{"formula": "GeVO(PO4)", "sg": "P-1", "xc": "r2SCAN+U", "bandgap pressure coefficient αP [meV/GPa]": -19.0, "theoretical ∂Eg/∂(ln V) [eV]": 0.72, "theoretical logarithmic volume derivative of the minimum direct bandgap [eV]": 0.86, "logarithmic volume derivative of the magnetic moment": 0.03, "K [GPa]": 37.7}
{"formula": "monoclinic Ru2Re(NH3)10Cl10", "sg": "C2/m", "xc": "r2SCAN+rVV10", "bandgap pressure coefficient αP [meV/GPa]": -3.9, "theoretical ∂Eg/∂(ln V) [eV]": 0.08, "theoretical logarithmic volume derivative of the minimum direct bandgap [eV]": 0.06, "logarithmic volume derivative of the magnetic moment": 0.07, "K [GPa]": 20.0}
{"formula": "monoclinic P2TeS8", "sg": "C2/m", "xc": "r2SCAN+rVV10", "bandgap pressure coefficient αP [meV/GPa]": -83.7, "theoretical ∂Eg/∂(ln V) [eV]": 0.64, "theoretical logarithmic volume derivative of the minimum direct bandgap [eV]": 0.23, "K [GPa]": 7.7}
{"formula": "monoclinic Ba2ZnSi2O7", "sg": "C2/c", "xc": "r2SCAN", "bandgap pressure coefficient αP [meV/GPa]": 64.2, "theoretical ∂Eg/∂(ln V) [eV]": -5.36, "theoretical logarithmic volume derivative of the minimum direct bandgap [eV]": -4.26, "K [GPa]": 83.5}
{"formula": "triclinic CuH10As4O16", "sg": "P-1", "xc": "r2SCAN+rVV10", "bandgap pressure coefficient αP [meV/GPa]": -52.7, "theoretical ∂Eg/∂(ln V) [eV]": 1.84, "theoretical logarithmic volume derivative of the minimum direct bandgap [eV]": 1.75, "K [GPa]": 34.9}
{"formula": "orthorhombic Ba4Te3S", "sg": "Pmmm", "xc": "r2SCAN+rVV10", "bandgap pressure coefficient αP [meV/GPa]": -52.9, "theoretical ∂Eg/∂(ln V) [eV]": 1.85, "theoretical logarithmic volume derivative of the minimum direct bandgap [eV]": 1.85, "K [GPa]": 34.9}
{"formula": "tetragonal MgZnGeO4", "sg": "P4122", "xc": "r2SCAN", "bandgap pressure coefficient αP [meV/GPa]": 39.9, "theoretical ∂Eg/∂(ln V) [eV]": -7.15, "theoretical logarithmic volume derivative of the minimum direct bandgap [eV]": -7.14, "K [GPa]": 179}
{"formula": "hexagonal BaMn(CO3)F2", "sg": "P63/m", "xc": "r2SCAN+U", "bandgap pressure coefficient αP [meV/GPa]": -24.4, "theoretical ∂Eg/∂(ln V) [eV]": 1.56, "theoretical logarithmic volume derivative of the minimum direct bandgap [eV]": 1.34, "logarithmic volume derivative of the magnetic moment": 0.02, "K [GPa]": 63.8}
{"formula": "tetragonal Ba2AgTeO6", "sg": "I4/m", "xc": "r2SCAN", "bandgap pressure coefficient αP [meV/GPa]": -11.8, "theoretical ∂Eg/∂(ln V) [eV]": 1.24, "logarithmic volume derivative of the magnetic moment": 0.46, "K [GPa]": 105}
{"formula": "monoclinic yttrium vanadium oxide Y2VO5", "sg": "C2/c", "xc": "r2SCAN+U", "bandgap pressure coefficient αP [meV/GPa]": -0.5, "theoretical ∂Eg/∂(ln V) [eV]": 0.04, "theoretical logarithmic volume derivative of the minimum direct bandgap [eV]": -0.45, "logarithmic volume derivative of the magnetic moment": 0.07, "K [GPa]": 93.2}
{"formula": "triclinic C10H12ClNO2", "sg": "P-1", "xc": "r2SCAN+rVV10", "bandgap pressure coefficient αP [meV/GPa]": -78.7, "theoretical ∂Eg/∂(ln V) [eV]": 0.87, "theoretical logarithmic volume derivative of the minimum direct bandgap [eV]": 0.60, "K [GPa]": 11.1}
{"formula": "triclinic scandium vanadium oxide Sc7V9O24", "sg": "P1", "xc": "r2SCAN+U", "bandgap pressure coefficient αP [meV/GPa]": -8.1, "theoretical ∂Eg/∂(ln V) [eV]": 1.58, "theoretical logarithmic volume derivative of the minimum direct bandgap [eV]": 1.57, "logarithmic volume derivative of the magnetic moment": 0.14, "K [GPa]": 196}
{"formula": "Li3AlF6", "sg": "Pna21", "xc": "r2SCAN", "bandgap pressure coefficient αP [meV/GPa]": 107, "theoretical ∂Eg/∂(ln V) [eV]": -7.11, "theoretical logarithmic volume derivative of the minimum direct bandgap [eV]": -7.11, "K [GPa]": 66.4}
{"formula": "Na2MgSi5O12", "sg": "P2/c", "xc": "r2SCAN", "bandgap pressure coefficient αP [meV/GPa]": 55.5, "theoretical ∂Eg/∂(ln V) [eV]": -7.13, "K [GPa]": 128}
{"formula": "hexagonal zirconium sulfide ZrS2", "sg": "P63mc", "xc": "r2SCAN+rVV10", "bandgap pressure coefficient αP [meV/GPa]": -144, "theoretical ∂Eg/∂(ln V) [eV]": 4.04, "theoretical logarithmic volume derivative of the minimum direct bandgap [eV]": 3.85, "K [GPa]": 28.2, "observed": "ZrS2 (P-3m1): bulk modulus 32.7 GPa (powder, synchrotron XRD without pressure medium)"}
{"formula": "trigonal Au7P10I", "sg": "P-31m", "xc": "r2SCAN", "bandgap pressure coefficient αP [meV/GPa]": -25.5, "theoretical ∂Eg/∂(ln V) [eV]": 2.29, "theoretical logarithmic volume derivative of the minimum direct bandgap [eV]": 3.12, "K [GPa]": 89.8}
{"formula": "rhombohedral BaCo(SeO4)2", "sg": "R-3", "xc": "r2SCAN+U", "bandgap pressure coefficient αP [meV/GPa]": 1.8, "theoretical ∂Eg/∂(ln V) [eV]": -0.09, "theoretical logarithmic volume derivative of the minimum direct bandgap [eV]": 0.44, "logarithmic volume derivative of the magnetic moment": -0.01, "K [GPa]": 51.9}
{"formula": "Er6IrI10", "sg": "P-1", "xc": "r2SCAN+rVV10", "remark": "4f levels left out; 4f moments left out", "bandgap pressure coefficient αP [meV/GPa]": -28.7, "theoretical ∂Eg/∂(ln V) [eV]": 0.64, "theoretical logarithmic volume derivative of the minimum direct bandgap [eV]": 0.67, "logarithmic volume derivative of the magnetic moment": 0.25, "K [GPa]": 22.3}
{"formula": "tetragonal copper sulfide Cu2S", "sg": "P43212", "xc": "r2SCAN", "bandgap pressure coefficient αP [meV/GPa]": 30.0, "theoretical ∂Eg/∂(ln V) [eV]": -3.05, "theoretical logarithmic volume derivative of the minimum direct bandgap [eV]": -4.05, "K [GPa]": 102}
{"formula": "Cu2SiSe3", "sg": "Cc", "xc": "r2SCAN", "bandgap pressure coefficient αP [meV/GPa]": 59.7, "theoretical ∂Eg/∂(ln V) [eV]": -4.29, "theoretical logarithmic volume derivative of the minimum direct bandgap [eV]": -4.29, "K [GPa]": 71.9}
{"formula": "trigonal silver tantalum fluoride AgTaF6", "sg": "P-31c", "xc": "r2SCAN", "bandgap pressure coefficient αP [meV/GPa]": -115, "theoretical ∂Eg/∂(ln V) [eV]": 1.06, "theoretical logarithmic volume derivative of the minimum direct bandgap [eV]": 1.01, "K [GPa]": 9.2}
{"formula": "monoclinic C10H18N2O7", "sg": "Pc", "xc": "r2SCAN+rVV10", "bandgap pressure coefficient αP [meV/GPa]": -9.4, "theoretical ∂Eg/∂(ln V) [eV]": 0.21, "theoretical logarithmic volume derivative of the minimum direct bandgap [eV]": -0.38, "K [GPa]": 22.6}
{"formula": "CrWF6", "sg": "R-3", "xc": "r2SCAN+U", "bandgap pressure coefficient αP [meV/GPa]": 11.2, "theoretical ∂Eg/∂(ln V) [eV]": -0.33, "theoretical logarithmic volume derivative of the minimum direct bandgap [eV]": 0.00, "logarithmic volume derivative of the magnetic moment": 0.00, "K [GPa]": 29.9}
{"formula": "CuPt-ordered InGaP2", "xc": "r2SCAN", "bandgap pressure coefficient αP [meV/GPa]": 65.5, "theoretical ∂Eg/∂(ln V) [eV]": -4.94, "theoretical logarithmic volume derivative of the minimum direct bandgap [eV]": -4.94, "K [GPa]": 75.4, "observed": "Ga0.5In0.5P (alloy, F-43m): pressure slope of the gap 88 meV/GPa"}
{"formula": "Ag2CuAuF6", "sg": "P-1", "xc": "r2SCAN", "bandgap pressure coefficient αP [meV/GPa]": -38.0, "theoretical ∂Eg/∂(ln V) [eV]": 1.94, "theoretical logarithmic volume derivative of the minimum direct bandgap [eV]": 1.53, "logarithmic volume derivative of the magnetic moment": 0.03, "K [GPa]": 51.0}
{"formula": "monoclinic K6Si2O7", "sg": "P21/c", "xc": "r2SCAN", "bandgap pressure coefficient αP [meV/GPa]": 124, "theoretical ∂Eg/∂(ln V) [eV]": -5.64, "theoretical logarithmic volume derivative of the minimum direct bandgap [eV]": -5.64, "K [GPa]": 45.5}
{"formula": "triclinic copper scandium oxide Cu5Sc5O13", "sg": "P1", "xc": "r2SCAN", "bandgap pressure coefficient αP [meV/GPa]": -2.5, "theoretical ∂Eg/∂(ln V) [eV]": 0.36, "theoretical logarithmic volume derivative of the minimum direct bandgap [eV]": 0.30, "logarithmic volume derivative of the magnetic moment": 1.82, "K [GPa]": 147}
{"formula": "orthorhombic Cs2VO(P2O7)", "sg": "Pnma", "xc": "r2SCAN+U", "bandgap pressure coefficient αP [meV/GPa]": 22.9, "theoretical ∂Eg/∂(ln V) [eV]": -0.68, "theoretical logarithmic volume derivative of the minimum direct bandgap [eV]": -0.68, "logarithmic volume derivative of the magnetic moment": 0.06, "K [GPa]": 29.6}
{"formula": "triclinic magnesium vanadium sulfide MgV4S8", "sg": "P-1", "xc": "r2SCAN", "bandgap pressure coefficient αP [meV/GPa]": -4.5, "theoretical ∂Eg/∂(ln V) [eV]": 0.24, "theoretical logarithmic volume derivative of the minimum direct bandgap [eV]": -0.01, "logarithmic volume derivative of the magnetic moment": 0.32, "K [GPa]": 54.1}
{"formula": "AlVO3", "sg": "Pnma", "xc": "r2SCAN+U", "bandgap pressure coefficient αP [meV/GPa]": -2.3, "theoretical ∂Eg/∂(ln V) [eV]": 0.55, "theoretical logarithmic volume derivative of the minimum direct bandgap [eV]": 1.47, "logarithmic volume derivative of the magnetic moment": 0.17, "K [GPa]": 239}
{"formula": "monoclinic NaAlAs2O7", "sg": "P21/c", "xc": "r2SCAN", "bandgap pressure coefficient αP [meV/GPa]": 38.8, "theoretical ∂Eg/∂(ln V) [eV]": -3.44, "theoretical logarithmic volume derivative of the minimum direct bandgap [eV]": -3.48, "K [GPa]": 88.7}
{"formula": "Sr2Ag(PO4)2", "sg": "C2/m", "xc": "r2SCAN", "bandgap pressure coefficient αP [meV/GPa]": 4.9, "theoretical ∂Eg/∂(ln V) [eV]": -0.34, "theoretical logarithmic volume derivative of the minimum direct bandgap [eV]": -0.56, "logarithmic volume derivative of the magnetic moment": 0.11, "K [GPa]": 68.4}